Crystal; Space group; Case; Functional; Remark; Result; experiment
Rb4HClBr2; P2/m; -; optB88-vdW; -; Debye characteristic temperature from elastic data 160.4 K; -
Ca2Mn2Rh2As3P; C2; -; PET-OMat-S (machine-learned potential); -; "polycrystalline shear wave velocity 2.701 km/s; Debye characteristic temperature from elastic data 345.6 K"; -
tetragonal Pt5Au; P4/mmm; P = 15 GPa; TPSS; -; electronic density of states near the Fermi level (within about 0.2 eV) 1.404 states/eV per atom; -
CoAuNi; I4mm; -; EAM (force field); -; min. optical phonon freq. at Γ (imag. as negative) 122.7 cm-1; -
orthorhombic In4GaP4As; Imm2; -; PBEsol; -; "directionally averaged hole effective mass (harmonic mean) 0.096 m_0; Hill shear modulus 33.42 GPa; Hill-averaged Young's modulus 85.97 GPa; ν (Hill average) 0.286; Vickers hardness (empirical model) 5.046 GPa"; -
TiPt2S3Se3; P3m1; -3% biaxial strain in the (0001) plane; PBEsol+DMFT; -; "largest paramagnetic-state d-shell local moment at long times 0.034 Bohr magnetons; highest instantaneous on-site magnetic moment of the d electrons 1.462 Bohr magnetons; m*/m_band 1.081"; -
Heusler TiCu2Al; -; -; r2SCAN; -; V/N 13.4 Å³ per atom; volume = 13.66 Å³/atom (diffraction)
tetragonal CuAgCoBr4; I-4; -; r2SCAN; -; enthalpy of formation -0.61 eV per atom; -
orthorhombic TaSi2CGe2; Imm2; -; HSE06; -; calculated energy gap 0.00 eV; -
1T-HfS2; P-3m1; uniaxial [1-100] strain of +1.2%; r2SCAN+D3(BJ); without LO-TO splitting; top zone-centre optical mode 336 cm-1; unstrained HfS2 (P-3m1): highest zone-centre phonon = 338 cm⁻¹ (Raman at room temperature)
orthorhombic Ca6PtAg; Amm2; uniaxial [010] strain of +1.5%; r2SCAN+SOC; -; V/N 32.4 Å³ per atom; -
MgAl2O4 spinel; Fd-3m; -2.4% biaxial strain in the (111) plane; MS-B86bl; -; V/N 9.3 Å³ per atom; unstrained MgAl2O4 (Fd-3m): volume = 9.45 Å³/atom (diffraction)
In2Al2NAs3; P3m1; -; PET-MAD-S 1.6 (machine-learned potential); -; min. optical phonon freq. at Γ (imag. as negative) 47.03 cm-1; -
Cr2Pd; P4/nmm; at 2 GPa; HSE06; -; V/N 12.4 Å³ per atom; -
Ge4S2SeTe; Cm; -; PBEsol; -; mean Ge-site bond distance (CN = 6) 2.815 Å; -
tetragonal HfTa2W3C6; P4/mmm; -; HSE06; -; V/N 10.8 Å³ per atom; -
HfZr3N; Pm-3m; -; LDA; -; V/N 17.7 Å³ per atom; -
TlSbTeO6; P312; -2% biaxial strain in the (0001) plane; PBEsol; -; V/N 16.3 Å³ per atom; -
triclinic In2PbI5Cl; P1; -; PBEsol; -; incompressibility 11 GPa; -
hexagonal ZrO; -; -; r2SCAN; -; electronic density of states near the Fermi level (within about 0.2 eV) 0.029 states/eV per atom; -
trigonal LiRuF6; P312; -; r2SCAN-L; -; average electron effective mass 5.58 m_0; -
rhombohedral Ca2FeAgO6; R-3; using the Sr2FeAgO6 cell parameters; HSE06; -; calculated energy gap 0.00 eV; -
rhombohedral Sc4Au3In; R-3m; P = 1.5 GPa; r2SCAN; -; min. optical phonon freq. at Γ (imag. as negative) 22.59 cm-1; -
anatase TiO2; I41/amd; +1.5% shear strain between [100] and [001]; PBEsol; without LO-TO splitting; top zone-centre optical mode 619 cm-1; unstrained TiO2 (anatase, I41/amd): highest zone-centre phonon = 639 cm⁻¹ (powder, Raman)
tetragonal In2CdF4; I4/mmm; -; HSE06; -; calculated energy gap 1.83 eV; -
L1₁-ordered PtCu; -; under biaxial strain of +4.5% in the (11-20) plane; LDA; -; calculated energy gap 0.00 eV; -
cubic LiRhAl2; Fm-3m; -; LDA; -; "electronic density of states near the Fermi level (within about 0.2 eV) 0.362 states/eV per atom; average electron speed at the Fermi level 8.266 10⁵ m/s"; -
rhombohedral MgLa2GeO6; R-3; P = 10 GPa; HSE06; -; V/N 11.1 Å³ per atom; -
InGa2B2P5; R3m; -; r2SCAN+SOC; -; V/N 17.7 Å³ per atom; -
cubic VFeCoGa; F-43m; under biaxial strain of -0.8% in the (001) plane; PBEsol; -; V/N 11.3 Å³ per atom; -
tetragonal KBe4Sb3; P4/mmm; -; HSE06; without LO-TO splitting; top zone-centre optical mode 494 cm-1; -
trigonal SrZn2P2; P-3m1; -; PET-OMAD-S (machine-learned potential); -; incompressibility 68 GPa; -